First-principles data

crystal	space group	case	theory	remark	result	observed
quartz-type germania	-	-	DFT (PBE)	-	V/N 14.2 Å³ per atom	volume 13.53 Å³/atom (diffraction)
Pb₂MoWO₈	I-4, No. 82	-	DFT (PBE)	-	V/N 15.8 Å³ per atom	-
WMoN₂	Pmm2, No. 25	-	MACE-MPA-0 (machine-learned potential)	without LO-TO splitting	highest phonon wavenumber at q = 0 (without LO–TO splitting) 631 cm-1	-
AuCuSnBi	P2/m	-1.6% uniaxial strain along [010]	DFT (PBE)	-	electronic DOS in a window of about ±0.2 eV centered on the Fermi energy 0.410 states/eV per atom; energy relative to the unstrained structure 0.956 meV/atom	-
Al₂SeS	-	freestanding sheet	DFT-LDA	-	electron affinity χ 4.22 eV	-
ZrS2	-	sheet, +4% uniaxial strain along a shortest lattice vector	DFT-LDA	-	energy relative to the unstrained structure 12.83 meV/atom; uniaxial membrane stress (negative in compression) 2.825 N/m	-
Sc₂AlN₃	P-3m1, No. 164	-1% uniaxial strain along [11-20]	DFT (PBEsol)	-	V/N 10.2 Å³ per atom	-
HfZrO4	P-4m2	-	PBEsol+U	-	electron band mass 0.78 m_0	-
Pb₃ZrHf₂O₉	Pmm2, No. 25	-	SevenNet-l3i5 (machine-learned potential)	-	V/N 14.7 Å³ per atom	-
ZrNI	R-3m	-1.5% biaxial strain in the (0001) plane	PBE+D3(BJ)	-	calculated VBM–CBM gap 0.59 eV	-
AgAl	P-6m2, No. 187	+2% biaxial strain in the (0001) plane	DFT (PBE)	-	electronic DOS in a window of about ±0.2 eV centered on the Fermi energy 0.262 states/eV per atom; mean Fermi velocity ⟨vF⟩ 9.618 10⁵ m/s	-
SnGeTe₂	Cm, No. 8	-1% biaxial strain in the (100) plane	DFT-LDA	-	calculated VBM–CBM gap 0.15 eV	-
Ru₂CoCu	Pmmm, No. 47	+3% biaxial strain in the (001) plane	MACE-MPA-0 (machine-learned potential)	-	V/N 13.0 Å³ per atom	-
LiPbSi	P6₃/mmc, No. 194	-	DFT (PBE)	-	heat of formation 0.15 eV atom⁻¹	-
H₂NiO₂	P-3m1, No. 164	-	r2SCAN+rVV10	-	largest atomic spin magnetic moment 1.686 Bohr magnetons	ordered moment 2 μB (beta, brucite type, powder, for Ni, neutron diffraction)
InGaAlSb₃	P3m1, No. 156	-	optB88-vdW	-	heat of formation -0.15 eV atom⁻¹	-
TiRu₂IrO₈	P2/m, No. 10	-	DFT (PBEsol)	-	electronic DOS in a window of about ±0.4 eV centered on the Fermi energy 0.591 states/eV per atom	-
SnSiO₄	I-4m2, No. 119	-	HSE06 hybrid DFT	-	calculated VBM–CBM gap 3.91 eV	-
scandium aluminate	Cm, No. 8	-	DFT (PBEsol)	-	V/N 10.7 Å³ per atom	ScAlO3 (Pnma): volume 9.30 Å³/atom (diffraction)
Ti₂ZrMoSi₄	Pm, No. 6	+2.4% uniaxial strain along [100]	DFT (PBE)	-	longest Si bond length in the first coordination shell 2.868 Å; mean ε_trans -0.598 %	-
W₂Mo₅	C2/m, No. 12	-0.5% uniaxial strain along [001]	DFT (PBEsol)	-	longest Mo bond length in the first coordination shell 2.729 Å; mean ε_trans 0.159 %	-
silver metaphosphate	R3m, No. 160	-	DFT (PBEsol)	doubtful: the cell is unstable against strain in DFT	C11 50.35 GPa; C12 37.28 GPa; C13 3.39 GPa; C33 23.53 GPa; C44 -5.45 GPa	-
SiGe	Pmma, No. 51	+1.2% biaxial strain in the (100) plane	WC	-	V/N 22.1 Å³ per atom	-
boron phosphide	P-6m2, No. 187	-2% biaxial strain in the (0001) plane	rev-vdW-DF2	-	unit cell dimension a 3.146 Å; lattice parameter c 7.143 Å; mass density 2.267 g/cm³; mean nearest-neighbour (NN) spacing 1.816 Å; shortest B–X distance (X in the first shell) 1.816 Å; longest B bond length in the first coordination shell 1.816 Å	unstrained BP (cubic, F-43m): density 2.97 g/cm³